DFT results

Calculations on Ga substituting for C (next to 3 C) in GeSiC3 (space group Imm2) (1 in 30) with DFT-PBEsol (remark: doubtful: it relaxed to a cell whose proportions differ from the given one's by over 8%) yield a near-Fermi-level density of states (DOS, window half-width ≈ 0.4 eV) of 0.107 states/eV per atom.
With DFT-r2SCAN, we obtain for a substitutional Cl impurity at the F site in thallium hexafluorogermanate (space group Fm-3m, no. 225) (1 in 24) a substitution energy of 2.17 eV.
With SOGGA, we obtain for the (11-20) surface of Ga4NP2Sb (space group P3m1) (7.6 Å film) a VBM depth below vacuum of 4.86 eV.
With DFT (LDA), we obtain for ScTe3 (space group P2_1/m, no. 11) a theoretical band-gap energy of 0.00 eV.
With DFT-PBEsol, we obtain for a substitutional B impurity at the Ge site (site 3 of 4) in a sheet of Ge4SSe3 (1 in 16) an E_vac − EF of 3.70 eV.
With DFT-HSE06, we obtain for Ag3Pt2(10-11) (space group R-3m, no. 166) (7.2 Å film) a near-Fermi-level density of states (DOS, window half-width ≈ 0.2 eV) of 0.364 states/eV per atom.
With HSE12s, we obtain for a (11-20) film of Zr2WVC4 (about 8 Å thick) a near-Fermi-level density of states (DOS, window half-width ≈ 0.2 eV) of 0.264 states/eV per atom.
Calculations on Pb substituting for As (3-fold site) in Cd2GeAs4 (space group Pnma) (1 in 16) with AK13 (remark: doubtful: the k-points may have missed a band edge, or a crossing of bands) yield a theoretical largest eigenvalue gap in the neighborhood of the Fermi level of 0.700 eV and a theoretical gap between the highest occupied and lowest unoccupied levels of 0.000 eV.
Calculations on Ti2Zr4HfN7 (space group R3m, no. 160) with r2SCAN+SOC (remark: doubtful: it includes the strain energy of another functional's geometry) yield an E_form of -1.90 eV/atom.
Calculations on In2Ag2STeSe2 (space group C2, no. 5) with DFT-PBEsol yield a bulk modulus K of 52 GPa.
Calculations on La2PSe (space group C2/c, no. 15) with DFT-HSE06 (remark: doubtful: it includes the strain energy of another functional's geometry) yield an E_form of -2.08 eV/atom.
Calculations on a substitutional Au impurity at the Sc site in zircon-type scandium vanadate (1 in 6) with DFT (LDA) (remark: doubtful) yield a theoretical largest eigenvalue gap in the neighborhood of the Fermi level of 1.272 eV. In experiments on undoped ScVO4 (I41/amd), the optical gap is 3.49 eV (77 K, lowest band of the luminescence excitation spectrum).